DFT results

TaNbP2 [Pmm2], +0.8% uniaxial strain along [010] by GGA-PBE -> lattice constant a 3.315 Å, lattice constant b 3.363 Å, lattice constant c 5.742 Å, density 8.713 g/cm³, mean distance to the nearest neighbour 2.546 Å, shortest distance from Ta to its first shell of neighbours 2.545 Å
ordered Zr₀.₂₅Ti₀.₇₅O₂ [Cm], ε_biax = +1.5% in the (010) plane by GGA-PBEsol -> lattice constant a 10.72 Å, lattice constant b 3.791 Å, lattice constant c 7.764 Å, density 4.086 g/cm³, mean distance to the nearest neighbour 1.929 Å, shortest distance from Ti to its first shell of neighbours 1.879 Å
WTe2 [Pmn21], -2.4% biaxial strain in the (001) plane by r2SCAN+D3(BJ) -> lattice constant a 3.418 Å, lattice constant b 6.122 Å, lattice constant c 14.53 Å, density 9.591 g/cm³, mean distance to the nearest neighbour 2.729 Å, shortest distance from Te to its first shell of neighbours 2.702 Å; vs measured: WTe2 (orthorhombic Td, Pmn21): a = 3.496, b = 6.282, c = 14.073 Å (earlier experimental lattice parameter, on the paper's own axes); unstrained WTe2 (orthorhombic, Pmn21): density 9.43 g/cm³ (298 K)
GeSi₂O₆ [C222], at 4 GPa by GGA-PBE -> lattice constant a 5.147 Å, lattice constant b 8.965 Å, lattice constant c 5.694 Å, density 2.841 g/cm³, mean distance to the nearest neighbour 1.636 Å
Zr₁₂Mn₅Bi [Immm] by GGA-PBE -> lattice constant a 8.724 Å, lattice constant b 8.863 Å, lattice constant c 9.440 Å
Ti₇NbN₈ [C2/m], uniaxially strained by +1% along [100] by GGA-PBEsol -> lattice constant a 19.83 Å, lattice constant b 2.977 Å, lattice constant c 5.165 Å, density 5.904 g/cm³, mean distance to the nearest neighbour 2.104 Å, shortest distance from N to its first shell of neighbours 2.083 Å
ZrMo₅N₆ [C2/m] by GGA-PBEsol -> lattice constant a 14.87 Å, lattice constant b 2.878 Å, lattice constant c 5.691 Å, density 8.934 g/cm³, mean distance to the nearest neighbour 2.150 Å, β of the conventional cell 90.07 °
MoReS₂Te₂ [Imm2], ε_biax = +3% in the (001) plane by GGA-PBE -> lattice constant a 7.279 Å, lattice constant b 7.587 Å, lattice constant c 9.882 Å, density 7.321 g/cm³, mean distance to the nearest neighbour 2.510 Å, shortest distance from S to its first shell of neighbours 2.352 Å
ilmenite-type CaSnO₃, at 12 GPa by GGA-PBEsol -> lattice constant a 5.416 Å, lattice constant c 14.59 Å, density 5.559 g/cm³, mean distance to the nearest neighbour 2.061 Å, shortest distance from O to its first shell of neighbours 2.023 Å, longest distance from O to its first shell of neighbours 2.358 Å; vs measured: CaSnO3 (R-3) at ambient pressure: a = 5.487, c = 15.287 Å (diffraction); CaSnO3 (perovskite type, Pnma) at ambient pressure: density 5.572 g/cm³ (X-ray cell volume)
CoAg₂Cu [Pmm2], ε_biax = -1.5% in the (001) plane by GGA-PBEsol -> lattice constant a 2.621 Å, lattice constant b 4.369 Å, lattice constant c 4.816 Å, density 10.18 g/cm³, mean distance to the nearest neighbour 2.621 Å, shortest distance from Co to its first shell of neighbours 2.621 Å
NaBiSn₂O₆ [C2/m] by GGA-PBE -> lattice constant a 11.27 Å, lattice constant b 5.725 Å, lattice constant c 5.734 Å, density 5.490 g/cm³, mean distance to the nearest neighbour 2.075 Å, β of the conventional cell 112.5 °
ordered Mg₀.₂₅Zn₀.₇₅O [P3m1], ε_biax = -1.2% in the (112̄0) plane by GGA-PBEsol -> lattice constant a 3.228 Å, lattice constant c 10.22 Å, density 5.054 g/cm³, mean distance to the nearest neighbour 1.964 Å, shortest distance from Mg to its first shell of neighbours 1.954 Å, longest distance from Mg to its first shell of neighbours 1.979 Å
51R-SiC [R3m], ε_biax = +3% in the (0001) plane by GGA-PBE -> lattice constant a 3.188 Å, lattice constant c 128.4 Å, density 3.006 g/cm³, mean distance to the nearest neighbour 1.905 Å, shortest distance from Si to its first shell of neighbours 1.902 Å, longest distance from Si to its first shell of neighbours 1.941 Å; vs measured: unstrained SiC (51R, R3m): a = 3.08, c = 129 Å, density 3.218 g/cm³ (300 K)
ordered CdSe₀.₅Te₀.₅ [P3m1] by r²SCAN -> lattice constant a 4.491 Å, lattice constant c 21.98 Å, density 5.597 g/cm³, mean distance to the nearest neighbour 2.714 Å, shortest distance from Cd to another atom 2.655 Å
Ga₇Te₁₀ [R32], at 2 GPa by r²SCAN -> lattice constant a 14.17 Å, lattice constant c 17.71 Å, density 5.712 g/cm³, mean distance to the nearest neighbour 2.583 Å, shortest distance from Te to its first shell of neighbours 2.553 Å, longest distance from Te to its first shell of neighbours 2.662 Å; vs measured: Ga7Te10 (R32) at ambient pressure: a = 14.323, c = 17.855 Å (diffraction)
Eu₂AgGa₁₀Si₂ [P4/nbm] by PBE+U -> lattice constant a 6.316 Å, lattice constant c 15.41 Å